Q: What does MACE-MPA-0 (machine-learned potential) give for trigonal Al2CuRh2 (P3m1, trigonal)?
A: The volume is 15.3 Å³/atom.

Task: estimate the GGA-PBE result for trigonal Pb3S2Se (P-3m1, trigonal).
Answer: volume 28.0 Å³/atom

Q: What does PET-OMAD-S (machine-learned potential) give for TiNiGeSi (Pmn21)?
A: The volume is 13.3 Å³/atom.

Task: estimate the PW91 result for tetragonal Hf2O6PbSr (P4/mmm, tetragonal).
Answer: volume 14.3 Å³/atom

Q: What does optB88-vdW give for tetragonal BiCa4OP (I4mm, tetragonal) ((100) in-plane biaxial strain of +1%)?
A: The volume is 24.7 Å³/atom.

Task: estimate the GGA-PBE result for rhombohedral FeMgO3 (R-3, rhombohedral).
Answer: volume 9.7 Å³/atom

Task: estimate the GGA-PBE result for tetragonal BiKNb2O6 (P4/mmm, tetragonal) (at 10 GPa).
Answer: volume 12.6 Å³/atom

Q: What does GFN1-xTB (tight binding) give for monoclinic S2Se6TaW3 (Pm, monoclinic) (+1.5% axial strain in the [001] direction)?
A: The volume is 18.3 Å³/atom.

Q: What does GGA-PBEsol give for CdTl2SnSb4 (Cm)?
A: The volume is 35.5 Å³/atom.

Task: estimate the PBE+D3(BJ) result for tetragonal CuO4Sn3 (P4mm, tetragonal) ((001) in-plane biaxial strain of +1.6%).
Answer: volume 16.6 Å³/atom

Q: What does MACE-MPA-0 (machine-learned potential) give for tetragonal BaO6PbZr2 (I-42m, tetragonal)?
A: The volume is 15.0 Å³/atom.

Q: What does PW91 give for CuPt-ordered AlAs2Ga ((0001) in-plane biaxial strain of +1%)?
A: The volume is 24.1 Å³/atom.

Q: What does MACE-MPA-0 (machine-learned potential) give for cubic K3NaS2 (Fd-3m, cubic)?
A: The volume is 31.1 Å³/atom.

In experiments on HfN (Fm-3m), the volume is 11.53 Å³/atom (diffraction).
Task: estimate the r²SCAN result for rocksalt HfN (Fm-3m, cubic).
Answer: volume 11.5 Å³/atom

Q: What does PBEsol+U give for BaPbTi2O6 (Amm2) (remark: doubtful)?
A: The volume is 12.6 Å³/atom.

In experiments on LiRhAl2 (Fm-3m), the volume is 13.35 Å³/atom (diffraction).
Task: estimate the GGA-PBEsol result for LiRhAl2 (Fm-3m).
Answer: volume 13.4 Å³/atom